Calculated properties

r²SCAN run on LiBrF4 in No. 84 finished: volume = 15.2 Å³ per atom
r2SCAN+rVV10 run on PbAu2Br4 in P-1 finished: formation energy = -0.48 eV per atom
GW (G0W0@r2SCAN) run on vacancy-ordered double perovskite cesium hafnium bromide finished: calculated band gap = 5.77 eV
GGA-PBE run on HfK2Se3 in No. 36 finished: calculated least direct gap = 1.73 eV
r2SCAN+U run on Fe2MnCoO6 in No. 146 finished: volume = 9.9 Å³ per atom
r²SCAN run on Au5Rb4 in No. 166 finished: volume = 32.6 Å³ per atom
r²SCAN run on Pt6CaB3 in No. 164 finished: volume = 15.7 Å³ per atom
r²SCAN run on Ag2Nb4O11 in P-1 finished: calculated least direct gap = 2.86 eV [expt.: Ag2Nb4O11 (R3c): smallest direct gap = 3.3 eV (powder, UV-visible diffuse reflectance)]
r²SCAN run on CoLa3 in No. 62 finished: formation energy = -0.02 eV per atom
r²SCAN run on CsRb3NaAu5 in P4mm finished: density = 7.16 g/cm³, cohesive energy = 2.40 eV/atom, states at Fermi level = 0.064 per eV per atom
GGA-PBE run on zinc succinate (ZnH4C4O4) in No. 5 finished: calculated band gap = 5.05 eV
r2SCAN+rVV10 run on MnLa2O4 in No. 139 (remark: the magnetic order is undecided) finished: largest atomic moment = 3.67 μB, magnetisation = 0.55 T, size of the spin polarisation at Fermi level = 29 %, lead of parallel spins over the best other order = 1 meV per magnetic atom
r2SCAN+rVV10 run on sulvanite-type copper tantalum telluride finished: formation energy = -0.29 eV per atom
r2SCAN+U+rVV10 run on MnBe2O3 in No. 9 finished: net magnetic moment = 0.00 μB per atom
DD-RSH-CAM run on wurtzite magnesium sulphide finished: calculated excess of the least direct gap over the band gap by DD-RSH-CAM = 0.00 eV
r2SCAN+U run on clinopyroxene CoSrGe2O6 finished: net magnetic moment = 0.00 μB per atom
r2SCAN+rVV10 run on Cs2GeAs2 in No. 72 finished: net magnetic moment = 0.00 μB per atom
HSE06 run on MnBeF4 in No. 141 finished: narrowing of the HSE06 gap on aligning the spins = 0.30 eV, HSE06 gap with parallel spins = 6.46 eV
r2SCAN+U run on Mn2CoO6 in No. 136 finished: density = 5.42 g/cm³, energy above competing phases = 65 meV/atom
a test of r2SCAN's magnetic order (no splitting calculated) run on CrCuLi2O4 in No. 74 finished: mean altermagnetic splitting in HSE06 = 0.000 eV
r2SCAN+rVV10 run on HfCl2F2 in No. 139 finished: net magnetic moment = 0.00 μB per atom
rVV10 run on ICl7 in No. 1 finished: volume = 29.1 Å³ per atom
r2SCAN+rVV10 run on UCs2I4Br2 in No. 139 finished: volume = 43.1 Å³ per atom
DD-r2SCANH run on Na2SiO3 in Cmc21 finished: excess of the least direct gap over the band gap by DD-r2SCANH = 0.31 eV
r²SCAN run on ThCe in No. 129, no spin finished: shear modulus = 35 GPa, Young's modulus = 84 GPa
HSE06 run on lithium yttrium bromide (Li3YBr6) in No. 5 finished: calculated least direct gap = 5.40 eV
HSEsol run on AgKS in No. 62 finished: formation energy = -0.76 eV per atom
r²SCAN run on CoNi2CaO6 in No. 12 finished: calculated band gap = 0.59 eV
r2SCAN+rVV10 run on tantalum oxide dichloride (TaOCl2) in No. 12 finished: bulk modulus = 49 GPa
r²SCAN run on InPt4Eu in No. 216 finished: net magnetic moment = 1.11 μB per atom
r2SCAN+rVV10 run on Bi4Pt5Te2 in No. 164, no spin finished: formation energy = -0.28 eV per atom
r2SCAN+rVV10 run on FrAs4O6Cl in No. 191 finished: net magnetic moment = 0.00 μB per atom